| compound | space group | system | theory | result | experiment |
|---|---|---|---|---|---|
| Cu2ZnSnS2Se2 | Fmm2 | - | HSE06 | computed direct gap E_g,dir 0.908 eV | - |
| bismuth indium zirconium telluride (Bi3In3ZrTe8) | R-3m | - | r²SCANh | computed direct gap E_g,dir 0.779 eV | - |
| C16H8F2N2O2 | P21/c | - | HSE06+D3(BJ) | computed direct gap E_g,dir 1.693 eV | C16H8F2N2O2 (P21/c): optical gap 1.66 eV (film, 20 nm, UV-vis absorption) |
| P2S3 | Pnma | - | HSE06+D3(BJ) | computed direct gap E_g,dir 1.559 eV; median energy of optical transitions 4.057 eV | - |
| RbBrF6 | R-3m | keeping the CsBrF6 lattice | EV93 | computed direct gap E_g,dir 3.987 eV | - |
| In3Ga4P4As3 | R3m | - | HSE06 | computed direct gap E_g,dir 0.939 eV | - |
| NaAg2PCl6 | R3 | - | rev-vdW-DF2 | computed direct gap E_g,dir 2.130 eV | - |
| SnY4S7 | P-3m1 | at 1 GPa | B3PW91 | computed direct gap E_g,dir 2.528 eV | - |